Calculated properties

An atomically thin sheet of MoSeTe was studied in LDA (remark: without LO-TO splitting), where its top optical phonon equals 325 cm-1.
Within r2SCAN, ZrSi₃O₈ (space group Fmm2, No. 42) (+3% biaxial strain in the (100) plane) is found to have a longest distance from Si to its first shell of neighbours of 1.631 Å and a strain normal to the (100) plane of -2.949 %.
CuGeO₂ (space group Cmc2₁, No. 36) was studied in PBE, where its lattice constant a equals 3.960 Å, its lattice constant b equals 5.377 Å, its lattice constant c equals 9.241 Å, its density equals 5.677 g/cm³, its mean distance to the nearest neighbour equals 1.939 Å and its shortest distance from Cu to its first shell of neighbours equals 2.014 Å.
CoZn (space group P-6m2, No. 187) (+0.75% biaxial strain in the (0001) plane) was studied in CHGNet 0.3.0 (machine-learned potential) (remark: without LO-TO splitting), where its top optical phonon equals 254 cm-1.
Within PBE, Ga₂AlBAs₄ (space group Pm, No. 6) (-1.5% uniaxial strain along [100]) is found to have a theoretical band gap of 0.50 eV.
CaCo₃Ge₄O₁₂ (space group C2, No. 5) was studied in PBE+U, where its net moment equals 0.45 μB/atom.
Within PET-OMat-S (machine-learned potential), Pb₇SeTe₆ (space group C2/m, No. 12) is found to have a bulk modulus of 37 GPa.
Within SCAN, ordered SrHf₀.₅Zr₀.₅O₃ (space group Pmma, No. 51) (remark: doubtful: it includes the strain energy of another functional's geometry) is found to have an energy relative to the C2/m order of 0.622 meV/atom.
RuNiSi₄ (space group R-3m, No. 166) (at 5 GPa) was studied in PBEsol, where its change in volume equals -2.805 %.
ordered BiSbSe₁.₅Te₁.₅ (space group R3m, No. 160) (-1% uniaxial strain along [1-100]) was studied in PBE+D3(BJ), where its mean transverse strain equals 0.332 %.
wurtzite BN was studied in PBE, where its elastic Debye temperature equals 1892 K. Experimentally, BN (P63mc) has a Debye temperature of 1460 K (w-BN (wurtzite)).
Y₂CoZn₄Pb₄ (space group Pmm2, No. 25) was studied in PBEsol (remark: doubtful: it includes the strain energy of another functional's geometry), where its energy of formation equals -0.14 eV/atom.
Within PBEsol, IrCo5 (space group C2/m) (+1.5% uniaxial strain along [100]) is found to have a net moment of 1.35 μB/atom.
Within SevenNet-0+D3(BJ) (machine-learned potential), ZnSnO₂ (space group I4mm, No. 107) is found to have an elastic constant C44 of 10.41 GPa and a Poisson's ratio (Hill average) of 0.409.
AuCuSn₂ (space group P-3m1, No. 164) (+3.6% uniaxial strain along [0001]) was studied in PBEsol, where its density of states within about 0.2 eV of the Fermi level equals 0.336 states/eV per atom, its mean Fermi velocity equals 11.23 10⁵ m/s and its energy relative to the unstrained cell equals 9.633 meV/atom.
cubic double perovskite Ba₂YNbO₆ was studied in LAK (remark: doubtful), where its hole mass (harmonic mean over directions) equals 1.485 m_e.
Within LDA, GaSb (on the lattice of AlSb) (remark: without LO-TO splitting) is found to have a top optical phonon of 220 cm-1. Experiment gives GaSb (F-43m) a highest zone-centre phonon of 226 cm⁻¹ (by Raman scattering, on a bulk sample).
ordered Ge₁.₅Si₁.₅N₄ (space group P-6, No. 174) (+2.4% biaxial strain in the (0001) plane) was studied in PET-OMAD-S (machine-learned potential), where its energy relative to the unstrained cell equals 17.85 meV/atom and its mean in-plane stress, positive in tension equals 10.27 GPa.
Within LDA, Sr₃Fe₂O₆ (space group I4/mmm, No. 139) is found to have a spin polarisation near the Fermi level of -41.94 % and a largest spin moment on one atom of 2.758 μB.
Within optB86b-vdW, ordered Ba₀.₅Sr₀.₅MnO₃ (space group Fm-3m, No. 225) (remark: not the ground state) is found to have a net moment of 0.60 μB/atom.
Within HSE06@PBE, ordered WS₀.₂₅Se₁.₇₅ (space group Pm, No. 6) (remark: doubtful: the k-points may have missed a band edge, or a crossing of bands) is found to have a theoretical band gap of 1.27 eV.
Within PBEsol, InGaPSb (space group Pm) (-1.5% uniaxial strain along [100]) is found to have a volume of 26.7 Å³/atom.
Within LDA, ordered Ge₀.₃₇₅Si₀.₆₂₅ (space group Cm, No. 8) is found to have a volume of 20.8 Å³/atom.
TiNbSi2 (space group Immm) (-1.2% uniaxial strain along [010]) was studied in PBEsol, where its density of states within about 0.2 eV of the Fermi level equals 0.513 states/eV per atom, its mean Fermi velocity equals 5.164 10⁵ m/s, its energy relative to the unstrained cell equals 1.195 meV/atom and its uniaxial stress, positive in tension equals -1.834 GPa.
InGa4As5 (space group Imm2) was studied in SevenNet-l3i5 (machine-learned potential), where its volume equals 24.9 Å³/atom.
Within MACE-MPA-0 (machine-learned potential), Li2BiVO6 (space group P4/m) is found to have a shear modulus (Hill average) of 58.10 GPa, a Young's modulus (Hill average) of 149.7 GPa, an elastic constant C11 of 177.9 GPa, an elastic constant C12 of 117.5 GPa, an elastic constant C13 of 47.22 GPa and an elastic constant C33 of 281.0 GPa.
ordered ZrCoP₀.₅Sb₀.₅ (space group R3m, No. 160) was studied in PBEsol, where its theoretical band gap equals 1.07 eV.
anatase TiO₂ (space group I4₁/amd, No. 141) (at 8 GPa) was studied in GFN1-xTB (tight binding), where its volume equals 9.6 Å³/atom. As measured, TiO2 (I41/amd) at ambient pressure has a volume of 11.17 Å³/atom (diffraction).
Within SevenNet-0+D3(BJ) (machine-learned potential), PbBi₂ZrO₆ (space group R3, No. 146) (R3 order with 100% unlike pairs) is found to have a volume of 15.7 Å³/atom.
Within LDA, ordered W₀.₅Mo₀.₅O₃ (space group P42₁2, No. 90) is found to have a theoretical smallest direct gap of 0.576 eV.
Na₂MnP₂O₇ (space group Imma, No. 74) was studied in PBE+U, where its lattice constant a equals 8.335 Å, its lattice constant b equals 13.82 Å and its lattice constant c equals 6.604 Å.
GeC (space group P3m1, No. 156) was studied in PBEsol, where its theoretical smallest direct gap equals 3.141 eV.